DFT results

Compound  Symmetry  Theory  ΔHf [eV/atom]  experimental value
Ba3TiAu4  I-43m  PBEsol  -0.35  -
Ni₂P₄Sr  Fddd  r²SCAN  -0.73  -
AgH₂Pd₂  P3̄m1  r²SCAN  -0.07  -
Mg2SeS  P-4m2  r²SCAN  -1.55  -
NbRbS₂Se  Cmc2₁  r²SCAN  -1.23  -
Ga₃InLu₂O₉  P6₃cm  r²SCAN  -2.63  -
Au₂CsNaTe₂  Ibam  vdW-DF3-opt2  -0.56  -
NaTlTe2  I4/mcm  r²SCAN+rVV10  -0.51  -
AsITe  Pmn2₁  r²SCAN+rVV10  -0.08  -
InS₂Ta  P6̄m2  rev-vdW-DF2  -0.95  -
KNO  P2₁/c  r²SCAN  -0.85  -
AlSiTc₂  Fm3̄m  PBE  -0.33  -
O₃STi₂  Cm  r²SCAN  -2.84  -
Ni2ZnSi  Fm-3m  r²SCAN  -0.37  -
CuV2S4  Fd-3m  r²SCAN  -1.00  -
Mo₂N₄Tl  I4̄  r²SCAN  -0.17  -
D1a Ni₄W  -  r²SCAN  -0.06  -
Hg2Ta2O7  Fd-3m  r²SCAN+rVV10  -2.20  -
monoclinic lanthanum tantalate  -  r²SCAN  -3.52  -
B₃Li₉Sb₂  C2/m  r²SCAN  -0.48  -
gallium selenide  P3̄m1  r²SCAN+D4  -0.68  GaSe (phase not stated): formation enthalpy = -145 kJ/mol (single crystal, 298.15 K, combustion and synthesis calorimetry)
CuMo3Te3  P63/m  r²SCAN+rVV10  -0.11  -
KTbCr2O8  P212121  r²SCAN  -2.43  -
BBeLi₂  R3m  r²SCAN  0.18  -
BaPbAlNbO6  F-43m  r²SCAN  -2.79  -
PbS₃Zn₂  Pmn2₁  r²SCAN+rVV10  -0.81  -
AsFr₂I₆Na  Fm3̄m  r²SCAN  -1.07  -
RaS₈Zr₄  R3m  r²SCAN  -1.94  -
KLi₂NbS₄  I4̄2m  r²SCAN+D3  -1.37  -
CsY2S3  P-3m1  r²SCAN  -2.17  -
B₂Os₂Pr  Fddd  r²SCAN  -0.50  -
nickel orthotellurate  R3  r²SCAN  -1.18  formation enthalpy = -1265 kJ/mol, or -1.311 eV/atom (powder, 298 K, transpiration vapour pressure)